First-principles data

compound; space group; system; functional; remark; result; observed
NaAg2AsO4; I-42m, no. 121; Si-for-As substitution (Si_{As}), 1 in 4; hybrid DFT (HSE06); doubtful: a hybrid seldom loses a moment, so this one has probably kept a false state from its start; "calculated largest spacing between adjacent energy levels near the Fermi level 1.905 eV; calculated energy of the lowest unoccupied state relative to the highest occupied state 0.000 eV; total spin moment per cell 0.000 Bohr magnetons; max. atomic spin moment ms 0.000 Bohr magnetons"; -
RbK2Ag3Sb2; R-3m; Cd substituting for Ag, 1 in 12; DFT-PBEsol; -; "calculated largest spacing between adjacent energy levels near the Fermi level 1.040 eV; calculated energy of the lowest unoccupied state relative to the highest occupied state 0.000 eV"; -
Ca2Bi2Se5; P-3m1, no. 164; Mg-for-Bi substitution (Mg_{Bi}), 1 in 8; HSE06+D3(BJ); -; "calculated largest spacing between adjacent energy levels near the Fermi level 1.401 eV; calculated energy of the lowest unoccupied state relative to the highest occupied state 0.000 eV"; -
Cs3ReO4; Imm2, no. 44; As-for-O substitution (As_{O}) (5-fold site), 6.25% As; hybrid DFT (HSE06); doubtful; calculated largest spacing between adjacent energy levels near the Fermi level 1.349 eV; -
La3AuS6; P-1, no. 2; -; AM05; -; "calculated largest spacing between adjacent energy levels near the Fermi level 0.954 eV; calculated energy of the lowest unoccupied state relative to the highest occupied state 0.954 eV"; -
K2H6CoP2O8; C2/m, no. 12; -; HISS; -; "calculated largest spacing between adjacent energy levels near the Fermi level 6.438 eV; calculated energy of the lowest unoccupied state relative to the highest occupied state 6.438 eV; max. atomic spin moment ms 2.743 Bohr magnetons"; -
Ga2AlN3; Pm, no. 6; -; hybrid DFT (HSE06); -; "calculated largest spacing between adjacent energy levels near the Fermi level 3.689 eV; calculated energy of the lowest unoccupied state relative to the highest occupied state 3.689 eV"; Ga2AlN3 (alloy, P63mc): band gap = 4.09 eV (film, photoluminescence peak)
K2HfH6; P-62m, no. 189; Na-for-K substitution (Na_{K}), 1 in 12; hybrid DFT (HSE06); -; "calculated largest spacing between adjacent energy levels near the Fermi level 4.828 eV; calculated energy of the lowest unoccupied state relative to the highest occupied state 4.828 eV"; -
Zr2SnPtS8; P-3m1, no. 164; vanadium-for-Pt substitution, 1 in 4; DD-RSH-CAM; doubtful; calculated largest spacing between adjacent energy levels near the Fermi level 0.578 eV; -
Cs4AuBr3; Cmmm, no. 65; Te-for-Br substitution (Te_{Br}) (site 1 of 2), 1 in 12; DFT (r2SCAN); -; "calculated largest spacing between adjacent energy levels near the Fermi level 2.689 eV; calculated energy of the lowest unoccupied state relative to the highest occupied state 0.471 eV"; -
LiCrP2O7; P21, no. 4; N-for-O substitution (N_{O}) (site 1 of 7), 1 in 28; DSH; doubtful; "calculated largest spacing between adjacent energy levels near the Fermi level 4.908 eV; calculated energy of the lowest unoccupied state relative to the highest occupied state 4.908 eV; total spin moment per cell 11 Bohr magnetons; max. atomic spin moment ms 2.924 Bohr magnetons"; -
Sr2MgMoO6; P-1, no. 2; Se-for-O substitution (Se_{O}) (site 1 of 3), 1 in 18; hybrid DFT (HSE06); -; "calculated largest spacing between adjacent energy levels near the Fermi level 2.518 eV; calculated energy of the lowest unoccupied state relative to the highest occupied state 2.518 eV"; undoped Sr2MgMoO6 (P-1): optical gap = 2.7 eV (at room temperature, from the onset of optical absorption)
tetragonal LaVO4; I41/amd, no. 141; Ca-for-La substitution (Ca_{La}), 1 in 6; hybrid DFT (HSE06); -; "calculated largest spacing between adjacent energy levels near the Fermi level 4.350 eV; calculated energy of the lowest unoccupied state relative to the highest occupied state 0.000 eV; total spin moment per cell 1 Bohr magnetons"; LaVO4 (P21/c): optical gap = 3.4 eV (roughly, from a Tauc plot that assumes an indirect gap, at room temperature, by diffuse reflectance, on a polycrystal)
tetragonal spinel GeCu2O4; -; -; BEEF-vdW; doubtful; calculated largest spacing between adjacent energy levels near the Fermi level 0.601 eV; -
In2Ga4Te5Se; -; two-dimensional (2D) nanosheet; HSE12; -; "calculated largest spacing between adjacent energy levels near the Fermi level 2.444 eV; calculated energy of the lowest unoccupied state relative to the highest occupied state 2.444 eV"; -
Rb2AgFeF6; Fm-3m, no. 225; Mg-for-Ag substitution (Mg_{Ag}), 1 in 4; DFT-PBEsol; "not the ground state; doubtful: the cell's symmetry or starting geometry may have kept it from a lower structure"; "calculated largest spacing between adjacent energy levels near the Fermi level 0.260 eV; calculated energy of the lowest unoccupied state relative to the highest occupied state 0.000 eV"; -
tetragonal YOCl; P4/nmm, no. 129; -; HSE06@PBE; -; "calculated largest spacing between adjacent energy levels near the Fermi level 6.652 eV; calculated energy of the lowest unoccupied state relative to the highest occupied state 6.652 eV"; -
SrPb2Te3; P-3m1, no. 164; neutral Te-site vacancy (V_{Te}) (next to 6 Pb), 24-atom cell; evGW0@PBEsol; -; "calculated largest spacing between adjacent energy levels near the Fermi level 1.321 eV; calculated energy of the lowest unoccupied state relative to the highest occupied state 1.321 eV"; -
InGaBAs3; Imm2, no. 44; Al-for-In substitution (Al_{In}), 1 in 5; evGW0@r²SCAN; -; "calculated largest spacing between adjacent energy levels near the Fermi level 0.707 eV; calculated energy of the lowest unoccupied state relative to the highest occupied state 0.707 eV"; -
CuZnP2O7; C2, no. 5; -; hybrid DFT (HSE06); doubtful; calculated largest spacing between adjacent energy levels near the Fermi level 3.524 eV; -
Cd7Se3Te4; R3m; S substituting for Te (site 1 of 4), 1 in 12; hybrid DFT (HSE06); -; "calculated largest spacing between adjacent energy levels near the Fermi level 1.022 eV; calculated energy of the lowest unoccupied state relative to the highest occupied state 1.022 eV"; -
Cd4Hg2SSe5; R3; neutral Hg vacancy (site 2 of 2), 24-atom cell; hybrid DFT (HSE06); doubtful: the moment doesn't fit the electron count, so bands are partly filled on this k-mesh; "calculated largest spacing between adjacent energy levels near the Fermi level 1.035 eV; calculated energy of the lowest unoccupied state relative to the highest occupied state 0.000 eV; total spin moment per cell 1 Bohr magnetons; max. atomic spin moment ms 0.345 Bohr magnetons"; -
GaBNP; Pmc21, no. 26; Ge-for-B substitution (Ge_{B}), 1 in 8; hybrid DFT (HSE06); -; "calculated largest spacing between adjacent energy levels near the Fermi level 0.920 eV; calculated energy of the lowest unoccupied state relative to the highest occupied state 0.000 eV"; -
Ba2BiTaO6; C2/m; -; hybrid DFT (HSE06); -; "calculated largest spacing between adjacent energy levels near the Fermi level 3.541 eV; calculated energy of the lowest unoccupied state relative to the highest occupied state 3.541 eV"; Ba2BiTaO6 (R-3): band gap = 3.2 eV (film, 40 nm, optical absorption)
MgV2O6; C2/m, no. 12; Sc-for-vanadium substitution (Sc_{V}), 1 in 6; hybrid DFT (HSE06); doubtful: a hybrid seldom loses a moment, so this one has probably kept a false state from its start; "calculated largest spacing between adjacent energy levels near the Fermi level 1.851 eV; calculated energy of the lowest unoccupied state relative to the highest occupied state 1.851 eV; total spin moment per cell 0.000 Bohr magnetons; max. atomic spin moment ms 0.694 Bohr magnetons"; -
InSbO3; -; sheet; DFT (r2SCAN); -; "calculated largest spacing between adjacent energy levels near the Fermi level 3.761 eV; calculated energy of the lowest unoccupied state relative to the highest occupied state 3.761 eV"; -
BaGe2P2; P42mc; -; hybrid DFT (HSE06); -; "calculated largest spacing between adjacent energy levels near the Fermi level 1.244 eV; calculated energy of the lowest unoccupied state relative to the highest occupied state 1.244 eV"; -
Ge2S3Se; Cm, no. 8; As-for-Se substitution (As_{Se}), 1 in 6; r²SCAN+D3(BJ); -; "calculated largest spacing between adjacent energy levels near the Fermi level 1.327 eV; calculated energy of the lowest unoccupied state relative to the highest occupied state 1.327 eV"; -
MgCd7S4Se4; P1, no. 1; -; MS-PBEl; -; "calculated largest spacing between adjacent energy levels near the Fermi level 1.443 eV; calculated energy of the lowest unoccupied state relative to the highest occupied state 1.443 eV"; -
Mg12CSe11; R3; far pair; r²SCAN0; -; "calculated largest spacing between adjacent energy levels near the Fermi level 1.285 eV; total spin moment per cell 4 Bohr magnetons; max. atomic spin moment ms 1.329 Bohr magnetons"; -
Ac2O3; P-3m1, no. 164; -; AM05; -; "calculated largest spacing between adjacent energy levels near the Fermi level 3.605 eV; calculated energy of the lowest unoccupied state relative to the highest occupied state 3.605 eV"; -
CuInTe2; I-42d; Pt substituting for In, 1 in 8; hybrid DFT (HSE06); -; "calculated largest spacing between adjacent energy levels near the Fermi level 0.515 eV; calculated energy of the lowest unoccupied state relative to the highest occupied state 0.000 eV"; undoped CuInTe2 (chalcopyrite, I-42d): band gap = 0.95 eV (298 K)